Calculated properties

Ga5InSe6, atomically thin sheet; PBE+D3(BJ) (remark: doubtful); valence band maximum below the vacuum level: 5.81 eV
GeBiSbTe4 (space group R3m), atomically thin sheet, 2 layers; rev-vdW-DF2 (remark: doubtful); vacuum work function: 4.35 eV
(100) PdCo6 surface (space group C2/m), 8.4 Å film; MEAM (force field); E_surf: 2.13 J m-2
fcc La (space group Fm-3m), (311) surface, 10.8 Å film; PBEsol; vacuum work function: 3.00 eV; vs measured: La (P63/mmc): work function = 3.5 eV (photoelectric measurement)